First-principles data

[DFT-PBE] AgLiSO4 [P63]: theoretical energy band gap = 2.72 eV
[DFT-PBEsol] WTe2, sheet, +1% biaxial strain in its plane: theoretical energy band gap = 1.11 eV
[HSE06@PBE] rhombohedral ordered Ge0.25Si0.75 [R3m], (0001) plane strained biaxially by +1.5%: theoretical energy band gap = 1.03 eV
[hybrid DFT (HSE06)] Co3InN [Pm-3m]: theoretical energy band gap = 0.00 eV
[hybrid DFT (HSE06)] cubic KTaSe3 [Pm-3m]: theoretical energy band gap = 0.00 eV
[HSE06@PBE] rhombohedral LiInO2 [R-3m], uniaxial [0001] strain of +1.5%, laterally clamped: theoretical energy band gap = 3.84 eV; vs experiment: unstrained LiInO2 (tetragonal, I41/amd): band gap = 4.0 eV (powder, UV-vis diffuse reflectance)
[GW (G₀W₀@LDA)] cubic ZrPtSi [F-43m], (001) plane strained biaxially by -1.5%: theoretical energy band gap = 1.58 eV
[GW (G₀W₀@PBE)] orthorhombic BaPbZr2O6 [Pmm2]: theoretical energy band gap = 4.49 eV
[HSE06@PBE] monoclinic HfGeSiO6 [P2]: theoretical energy band gap = 6.14 eV
[DFT-PBE] tetragonal CoFeN2 [P-4m2], (001) plane strained biaxially by +2.4%, remaining dimensions unchanged: theoretical energy band gap = 0.00 eV
[HSE06@PBE] tetragonal ordered Cd0.5Zn0.5S [I-42d]: theoretical energy band gap = 2.40 eV
[DFT-PBE] B2 NaCl [Pm-3m]: theoretical energy band gap = 3.98 eV; vs experiment: NaCl (phase not stated): band gap = 8.5 eV (approximate, exciton absorption not clearly separated, optical absorption)
[HSE06@PBE] tetragonal HfSiO4 [I-4m2]: theoretical energy band gap = 5.78 eV; vs experiment: HfSiO4 (amorphous): band gap = 6.0 eV
[PBE+D3(BJ)] trigonal In2GaPSb2 [P3m1]: theoretical energy band gap = 0.00 eV
[hybrid DFT (HSE06)] orthorhombic SnAs2S4 [Pnma]: theoretical energy band gap = 1.26 eV
[DFT-PBE] Sc3InGaN5 [Cm]: theoretical energy band gap = 1.06 eV
[DFT-PBEsol] orthorhombic CuGaCl4 [Cmmm], pressure: 4 GPa: theoretical energy band gap = 0.33 eV
[hybrid DFT (HSE06)] MgZnAsCl, sheet, +0.5% biaxial strain in its plane: theoretical energy band gap = 1.54 eV
[HSE06@PBE] open-framework Si (Si24), (100) plane strained biaxially by +3%: theoretical energy band gap = 0.96 eV; vs experiment: unstrained Si (open-framework Si24, Cmcm): band gap = 1.3 eV (quasidirect)
[vdW-DF2] orthorhombic Si2GeO6 [C222], (001) plane strained biaxially by +2.25%: theoretical energy band gap = 4.48 eV
[DFT-PBEsol] Zn2STe [P63mc]: theoretical energy band gap = 0.25 eV; vs experiment: ZnS0.5Te0.5 (alloy): band gap = 2.36 eV
[LAK] orthorhombic ordered PtGe0.5Si0.5 [Pmc21], -0.75% uniaxial deformation along [010]: theoretical energy band gap = 0.00 eV
[GW (G₀W₀@PBE)] Sr2TiSnO6 [P4/mmm]: theoretical energy band gap = 3.60 eV
[DFT-PBEsol] Pt2CoCu9 [P4/mmm]: theoretical energy band gap = 0.00 eV
[PBE+rVV10L] hexagonal LuCuSn [P63mc], (10-10) plane strained biaxially by +0.8%: theoretical energy band gap = 0.00 eV
[PBE0@PBE] orthorhombic NaYZr2O6 [Amm2]: theoretical energy band gap = 5.71 eV
[PBEsol0] cubic diamond (C), (001) plane strained biaxially by +1.2%: theoretical energy band gap = 5.53 eV; vs experiment: unstrained C (diamond, Fd-3m): band gap = 5.48 eV (298 K)
[GW (G₀W₀@PBE)] trigonal LaScO3 [P3m1], pressure: 8 GPa: theoretical energy band gap = 5.48 eV; vs experiment: LaScO3 (Pnma) at ambient pressure: band gap = 6.0 eV (onset of optical conductivity)
[DFT-PBEsol] ZrTiN2 [P4/mmm], at 3 GPa: theoretical energy band gap = 0.00 eV
[DFT-PBE] monoclinic SbNb2VO10 [Pm]: theoretical energy band gap = 0.78 eV
[DFT (r2SCAN)] cubic Ca3Ga [Fm-3m], pressure: 4 GPa: theoretical energy band gap = 0.00 eV
[DFT-PBE] tetragonal TiWTe8 [P422], (001) plane strained biaxially by +2.4%, remaining dimensions unchanged: theoretical energy band gap = 0.00 eV